DFT results

| Crystal | Space group | System | Method | Remark | Result | measured |
|---|---|---|---|---|---|---|
| Rb2OsCl4Br2 | #139 | - | HSE | - | largest atomic spin magnetic moment 1.573 Bohr magnetons | - |
| NiWO4 | #14 | - | PBEsol+U | - | largest atomic spin magnetic moment 1.701 Bohr magnetons | NiWO4 (P2/c): ordered moment 2.25 μB (single crystal, for Ni, single-crystal neutron diffraction) |
| V2MnBr6 | #12 | - | HSE12 | not the ground state | largest atomic spin magnetic moment 4.594 Bohr magnetons | - |
| MnAgAl2 | P4/mmm | (110) surface, 3.9 Å film | r2SCAN+SOC | - | largest atomic spin magnetic moment 3.777 Bohr magnetons; largest single-atom μ_orb (magnitude) 0.006 Bohr magnetons | - |